Sr3SSe2 (Immm) by HSE06 => calculated band gap 3.16 eV
Fe2NiGa (F-43m) by HSE06 => volume 12.1 Å³ per atom; vs experiment: Fe2NiGa (Fm-3m): volume = 12.07 Å³/atom (diffraction)
Sc2PtCuAl4 (Amm2) by r2SCAN => volume 16.8 Å³ per atom
MgCdTe2 (R3m), under uniaxial strain of -1% in the [0001] direction by r2SCAN0 => calculated smallest direct gap 3.114 eV